Compound; Space group; System; Functional; Remark; Result; expt.
CsCl-type SbIn; Pm-3m, No. 221; -; GGA-PBEsol; -; volume per atom 26.0 A^3/atom; SbIn (F-43m): volume 34.12 Å³/atom (diffraction)
KMgAs; P4/nmm; -; GGA-PBEsol; -; average electron effective mass 0.14 m₀; -
In2 Ni3 Sn1; P-6m2, No. 187; -; GGA-PBEsol; -; "density of electronic states g(E) within roughly 0.2 eV on either side of the Fermi level 0.513 states/eV per atom; modulus of rigidity (Hill average) 58.84 GPa; Young's modulus E in the Hill approximation 152.5 GPa; elastic constant C11 201.3 GPa; elastic constant C12 102.0 GPa; elastic constant C13 68.89 GPa"; -
Ta1 W3; Pm-3m, No. 221; -; r²SCAN; without LO-TO splitting; highest-frequency Γ mode without LO–TO splitting 198 cm-1; -
layered α-LiAlO2; -; -0.8% (11-20) biaxial strain; GGA-PBEsol; -; compression modulus 156 GPa; -
Al1 Ga1 In1 N3; P3m1, No. 156; -; GGA-PBEsol; -; formation energy from the elements -0.62 eV/atom; -
C1 P2 Sr1; R-3m, No. 166; -; GGA-PBEsol; -; volume per atom 29.8 A^3/atom; -
AuCu3-type YSn3; -; -; revPBE; doubtful; density of electronic states g(E) within roughly 0.2 eV on either side of the Fermi level 0.512 states/eV per atom; -